Benchmark for ramsayite (Na2Ti2Si2O9)

### Density
| source | value | notes |
|---|---|---|
| r²SCAN+U | 3.44 g/cm³ | calculated |
| HSE | 3.44 g/cm³ | calculated |
| r²SCAN | 3.45 g/cm³ | calculated |
| measured | 3.44 g/cm³ | lorenzenite, single crystal, natural crystal, possible trace La, Ce, Nd, single-crystal X-ray diffraction |
| measured | 3.43 g/cm³ | ramsayite, mineral specific gravity |

### Volume
| source | value | notes |
|---|---|---|
| HSE | 11.01 Å³/atom | calculated |
| r²SCAN+U | 10.99 Å³/atom | calculated |
| r²SCAN | 10.97 Å³/atom | calculated |
| measured | 11.01 Å³/atom | diffraction |
| measured | 11.04 Å³/atom | diffraction |